Q: What does MACE-MPA-0 (machine-learned potential) give for Ca3TiCAs2 (space group P-6m2) (remark: without LO-TO splitting)?
A: The top optical phonon is 258 cm-1.

Task: estimate the MACE-MPA-0 (machine-learned potential) result for CoPtAl2 (space group No. 44) (remark: without LO-TO splitting).
Answer: top optical phonon 332 cm-1

Task: estimate the PET-OMat-S (machine-learned potential) result for AlVC2 (space group No. 156) (remark: without LO-TO splitting).
Answer: top optical phonon 692 cm-1

Task: estimate the PET-OMAD-S+D3(BJ) (machine-learned potential) result for 2H delafossite AgInO2 (-2% isotropic strain within the (0001) plane) (remark: without LO-TO splitting).
Answer: top optical phonon 664 cm-1
In experiments on unstrained AgInO2 (3-layer polytype, R-3m), the highest zone-centre phonon is 614 cm⁻¹ (powder, Raman).

Q: What does r2SCAN meta-GGA give for Y3InC (space group Pm-3m) (remark: without LO-TO splitting)?
A: The top optical phonon is 346 cm-1.

Q: What does Tersoff (force field) give for zinc-blende SiGe (+2% strain along [111], no Poisson relaxation) (remark: without LO-TO splitting)?
A: The top optical phonon is 438 cm-1.
When Si0.5Ge0.5 (diamond-type random alloy, Fd-3m) is measured, the highest zone-centre phonon is 490 cm⁻¹ (film, 300 K, Raman scattering).

Q: What does DFT-LDA give for In3GaS4 (space group No. 121) (remark: without LO-TO splitting)?
A: The top optical phonon is 358 cm-1.

Q: What does DFT-LDA give for ZnHgSTe (space group No. 160) (remark: without LO-TO splitting)?
A: The top optical phonon is 312 cm-1.